First-principles data

When Hf2 La1 O7 Y1 in Imma, orthorhombic (biaxially strained by -1% in the (100) plane) is calculated with DFT (PBEsol), the lattice parameter a is 7.507 angstrom, the b lattice parameter is 7.376 angstrom, the length of lattice vector c is 10.45 angstrom, the mass density is 8.000 g/cm3, the mean nearest-neighbor separation is 2.108 angstrom and the distance from oxygen to the closest atom in its first coordination shell is 2.048 angstrom. We ran DFT (r2SCAN) on Nb2 O9 Pb3 Zr1 in Cmmm, orthorhombic (biaxially strained by +2.4% in the (001) plane) and found that its first-shell Zr bond distance (max.) is 2.150 angstrom and its strain perpendicular to the (001) plane is -1.442 %. We ran PET-MAD-S 1.6 (machine-learned potential) on B4 W1 Zr1 in P-6m2, hexagonal ([1-100], [0001] shear strain component = +5.4%) and found that its strain energy E<sub>s</sub> is 16.63 meV/atom and its τ is 9.845 GPa. We ran DFT (r2SCAN) on ordered Mg<sub>0.5</sub>Hg<sub>0.5</sub>F<sub>2</sub> in Cmmm, orthorhombic (biaxially strained by -1.6% in the (100) plane) and found that its computed smallest valence-to-conduction band gap at the same k-point is 2.903 eV. When Ca1 O2 S1 Zr1 in P4/mmm, tetragonal is calculated with DFT (PBEsol), the lowest zone-center optical phonon frequency (negative if imaginary) is -226.8 cm-1. We ran DFT (PBEsol) on wurtzite gallium phosphide in P6<sub>3</sub>mc, hexagonal and found that its computed smallest valence-to-conduction band gap at the same k-point is 1.198 eV. When GaP (P63mc) is measured, the band gap is 2.19 eV (nanostructure, film, 10 K, photoluminescence excitation). We ran SCAN on Hf1 O6 Pb1 Sn1 Sr1 in Pmmm, orthorhombic (under an applied pressure of 6 GPa) and found that its electron effective mass is 0.52 m₀. We ran SevenNet-0 (machine-learned potential) on MgCoTe4 in P21/c and found that its volume per atom is 24.8 A^3/atom.